Simulation summary

Formula, Symmetry, System, Functional, Remark, Result, experiment
4H-GaSe, -, "ε_[11-20] = +1%, uniaxial", GW (G₀W₀@PBEsol), -, theoretical lowest direct band-gap energy E_dir 1.779 eV, "GaSe (P63mc): band gap = 3.5 eV (film, 1 layer, 77 K, scanning tunnelling spectroscopy)"
orthorhombic Cu2CdGeS2Se2, Fmm2, -1.2% (001) biaxial strain, DFT-HSE06, -, "theoretical lowest direct band-gap energy E_dir 1.286 eV; strain energy 1.601 meV per atom; average in-plane normal stress (+ tensile, − compressive) -0.995 GPa", -
hexagonal TiSi2C3, P6_3mc, "uniaxially strained by +3% along [0001], zero transverse strain", GLLB-SC, -, theoretical lowest direct band-gap energy E_dir 2.264 eV, -
tetragonal Al4PAs2Sb, P-42m, -, DFT-r2SCAN, -, theoretical lowest direct band-gap energy E_dir 0.983 eV, -
Tl2SrPb2Se4, C2/m, on the lattice of Cs2SrPb2Se4, DFT-HSE06, -, theoretical lowest direct band-gap energy E_dir 2.046 eV, -
cubic AlN, F-43m, "ε_[001] = +1.5%, uniaxial", DD-RSH-CAM, -, theoretical lowest direct band-gap energy E_dir 6.212 eV, "AlN (F-43m): smallest direct gap = 5.93 eV (film, spectroscopic ellipsometry)"
ZrCoBi, F-43m, -1% uniaxial strain along [110], DFT-HSE06, -, theoretical lowest direct band-gap energy E_dir 2.316 eV, -
orthorhombic SrPdH4, Immm, +1.5% shear deformation between [001] and [100], r2SCAN+rVV10, -, theoretical lowest direct band-gap energy E_dir 2.413 eV, -
monoclinic Li2Ba2ZrS5, C2/m, +1% (001) biaxial strain, DFT-HSE06, -, theoretical lowest direct band-gap energy E_dir 2.212 eV, -
SrPb5Te6, C2/m, "+4.5% biaxial strain in the (010) plane, other dimensions held", DFT-PBEsol, -, theoretical lowest direct band-gap energy E_dir 1.067 eV, -
cubic LiHfIrGe, F-43m, +3% shear deformation between [001] and [110], B3PW91, -, theoretical lowest direct band-gap energy E_dir 2.458 eV, -
CsCa2TaO5, Immm, -, CAM-B3LYP, -, theoretical lowest direct band-gap energy E_dir 8.132 eV; Hill shear modulus 61.11 GPa; Young's modulus (Voigt–Reuss–Hill average) 156.1 GPa; isotropic Poisson ratio (VRH) 0.277; polycrystalline longitudinal sound velocity 5.856 km/s; aggregate shear-wave velocity VS 3.252 km/s, -
rhombohedral CB4Cl6O, R3m, at a pressure of 3 GPa, rev-vdW-DF2, -, theoretical lowest direct band-gap energy E_dir 3.904 eV, -
monoclinic CsInSe, C2/m, -, DFT-r2SCAN, -, theoretical lowest direct band-gap energy E_dir 1.457 eV, -
tetragonal B2NP, P-4m2, at a pressure of 4 GPa, DFT-HSE06, -, theoretical lowest direct band-gap energy E_dir 2.202 eV, -
trigonal Hg2Zn4S3Se3, P3m1, "ε_[0001] = +2%, uniaxial", DFT-HSE06, -, theoretical lowest direct band-gap energy E_dir 1.417 eV; strain energy 2.756 meV per atom; tension-positive uniaxial stress 1.896 GPa, -
monoclinic Rb2Li2ThO4, C2/m, "+2.25% biaxial strain in (010), no Poisson relaxation", rMS-RPBEl, -, theoretical lowest direct band-gap energy E_dir 3.663 eV, -
monoclinic Ag2GeS3, Cc, -, DFT-HSE06, -, theoretical lowest direct band-gap energy E_dir 1.576 eV, "Ag2GeS3 (Cmc21): smallest direct gap = 2.13 eV (powder, UV-vis diffuse reflectance)"
tetragonal Ga2GeSe, I-42d, -, DFT-r2SCAN, -, theoretical lowest direct band-gap energy E_dir 0.838 eV, -
monoclinic Cs5K3S2Se2, Cm, -, DFT-HSE06, -, theoretical lowest direct band-gap energy E_dir 2.871 eV, -
trigonal In2GaP2As, P3m1, -, DFT-HSE06, -, theoretical lowest direct band-gap energy E_dir 0.802 eV, -
2H-WSe2, -, -, rev-vdW-DF2, -, theoretical lowest direct band-gap energy E_dir 1.523 eV, "smallest direct gap = 1.62 eV (300 K, piezoreflectance)"
Ga6PAs4Sb, P3m1, -, HISS, -, theoretical lowest direct band-gap energy E_dir 0.746 eV, -
cubic RhAsSe, P2_13, at a pressure of 5 GPa, DD-RSH-CAM, -, theoretical lowest direct band-gap energy E_dir 1.891 eV, -
SrPbLaTaO6, Cm, on the lattice of BaSrLaTaO6, mBJ, -, theoretical lowest direct band-gap energy E_dir 4.382 eV, -
BaPbS2, Pm, on the lattice of BaSnS2, DFT-HSE06, -, theoretical lowest direct band-gap energy E_dir 1.904 eV, -
trigonal Zr2SnPtSe8, P3m1, +3% (0001) biaxial strain, HSE06+D3(BJ), -, "theoretical lowest direct band-gap energy E_dir 0.887 eV; strain energy 19.05 meV per atom; average in-plane normal stress (+ tensile, − compressive) 4.255 GPa", -
monoclinic Ga3AlN3Sb, Cm, -, HSE12s+SOC, doubtful, theoretical lowest direct band-gap energy E_dir 0.524 eV, -
orthorhombic GeTiO4, Cmmm, in the GeSiO4 lattice, DFT-PBEsol, -, theoretical lowest direct band-gap energy E_dir 1.477 eV, -
tetragonal Sr4OSe3, P4/mmm, -, DSH, -, theoretical lowest direct band-gap energy E_dir 3.464 eV, -
tetragonal RuO4, I-42m, at a pressure of 3 GPa, r2SCAN+D3(BJ), -, theoretical lowest direct band-gap energy E_dir 2.505 eV, -
kesterite Ag2ZnSnTe4, -, -, r2SCAN+SOC, -, theoretical lowest direct band-gap energy E_dir 0.232 eV, -